Calculated properties

Zr4Ir2In5 (P2/m) | r2SCAN meta-GGA | calculated bandgap energy: 0.00 eV
LaAu3O6 (C2/m) | HSE06 hybrid DFT | calculated bandgap energy: 2.53 eV
Li2TlCl3 (Immm) | HSE06 hybrid DFT | calculated bandgap energy: 4.62 eV
NbOF3 (Cmcm) | r2SCAN+rVV10 | calculated bandgap energy: 3.05 eV
Pb7PtI16 (C2/m) | HSE06 hybrid DFT | calculated bandgap energy: 1.84 eV
KNaO (P4/nmm) | HSE06 hybrid DFT | calculated bandgap energy: 3.84 eV
Tl2SiP2 (Ibam) | HSE06 hybrid DFT | calculated bandgap energy: 0.00 eV
TlF (Pbcm) | HSE06 hybrid DFT | calculated bandgap energy: 3.71 eV
BaCu2SeS (Pnma) | r2SCAN+rVV10 | calculated bandgap energy: 1.19 eV
Cs2CdSnO4 (I-4) | HSE06 hybrid DFT | calculated bandgap energy: 3.38 eV
ordered Cs0.5Li1.5Pt3 (P6/m) | r2SCAN meta-GGA | calculated bandgap energy: 0.00 eV
KNaLaTaO5 (P4/nmm) | r2SCAN meta-GGA | calculated bandgap energy: 4.13 eV
KPt (P63/mmc) | DFT (PBE) | calculated bandgap energy: 0.00 eV
TlLaTe2 (R-3m) | HSE06 hybrid DFT | calculated bandgap energy: 1.35 eV
Bi2MgO6 (P42/mnm) | r2SCANh | calculated bandgap energy: 0.97 eV [experimental value: band gap = 1.8 eV (powder, optical band gap)]
Ag3PSe4 (Pmn21) | HSE06 hybrid DFT | calculated bandgap energy: 1.41 eV